First-principles data

With Slack's formula on PBEsol's elastic constants, we obtain for Li7PH4 (I4/mmm) a lattice thermal conductivity at 300 K by Slack's formula of 19.4 W/(m K).

Calculations on Bi2Al4O9 (Pbam) with DFT (r2SCAN) yield a volume of 12 Å³ per atom. Experimentally, it has a volume of 11.90 Å³/atom (diffraction).

Calculations on CsCd2Se3 (C2/m) (NM calculation) with r2SCAN+rVV10 yield a volume of 34 Å³ per atom.

With r2SCAN+rVV10, we obtain for ZnAl2S4 (zinc aluminum sulfide) (I-4) a density of 2.86 g/cm³, an energy above competing phases of 21 meV/atom and a cohesive energy of 4.27 eV/atom. Measurements on ZnAl2S4 (wurtzite, P63mc) find a density of 2.727 g/cm³ (prepared at 1100 C, X-ray diffraction).

Calculations on CuMnSeI (Pmm2) with r2SCAN+rVV10 yield a density of 5.41 g/cm³, an energy above competing phases of 102 meV/atom and a cohesive energy of 3.43 eV/atom.

With DFT (r2SCAN), we obtain for KAgLa2Se4 (R-3m) a volume of 29 Å³ per atom.

Calculations on Rb2Gd4Pd2O9 (C2/m) with DFT (r2SCAN) yield a formation energy of -2.6 eV per atom.

With r2SCAN+U, we obtain for Mn3CrO6 (P1) a density of 5.11 g/cm³ and an energy above competing phases of 69 meV/atom.

With r2SCAN+rVV10, we obtain for CoFe2S6 (P21) a largest atomic moment of 0.97 μB and a lead of parallel spins over the best other order of 8.3 meV per magnetic atom.

With RPBE, we obtain for CsCdAs (P63/mmc) (compare: structure) a volume in RPBE of 38.88 Å³ per atom and a formation energy in RPBE of -0.379 eV per atom.

With DFT (r2SCAN), we obtain for Ba2CuO2Br (R-3m) a theoretical band gap of 2.5 eV.

Calculations on LuZnScTe4 (C2/m) with r2SCAN+rVV10 yield a volume of 31 Å³ per atom.

Calculations on SrSiB2O6 (P1) with G0W0@r2SCAN yield a least direct gap by G0W0 from r2SCAN of 8.88 eV and an excess of the least direct gap over the band gap by G0W0 from r2SCAN of 0.13 eV.

Calculations on KCrO2 (potassium chromite) (P63/mmc) with DFT (r2SCAN) yield a volume of 12 Å³ per atom. In the lab, KCrO2 (R-3m) shows a volume of 11.97 Å³/atom (diffraction).

With DFT (r2SCAN), we obtain for KMn2O4 (P21/m) a volume of 13 Å³ per atom.

Calculations on PtGa2Te4 (P-3m1) with DFT (r2SCAN) yield a volume of 31 Å³ per atom.

With vdW-DF3-opt2, we obtain for Ge3Sb2As4Te (R3m) a density of 5.37 g/cm³, an energy above competing phases of 70 meV/atom and a states at Fermi level of 0.16 per eV per atom.

With DFT (PBE), we obtain for Ce2PtIn8 (P4/mmm) a shear modulus of 34.7 GPa and a Young's modulus of 88 GPa.

Calculations on CsTeClF6 (R3m) with DFT (r2SCAN) yield a density of 3.11 g/cm³, an energy above competing phases of 62 meV/atom and a cohesive energy of 3.21 eV/atom.

With DFT (r2SCAN), we obtain for K2AgF5 (P4/mmm) a volume of 18 Å³ per atom.

With DFT (r2SCAN), we obtain for Ce3Co8P6 (Amm2) a volume of 14 Å³ per atom.

Calculations on V2F9 (R-3) with r2SCAN+U yield a volume of 17 Å³ per atom.

With DFT (r2SCAN), we obtain for Ni2CoSe3 (P63/mmc) a net magnetic moment of 0.0 μB per atom.

With DFT (r2SCAN), we obtain for Pd2F5 (C2) a largest altermagnetic splitting of 0.15 eV, a mean altermagnetic splitting of 0.031 eV and a lead of the best altermagnetic order over the best other of 19.5 meV per magnetic atom.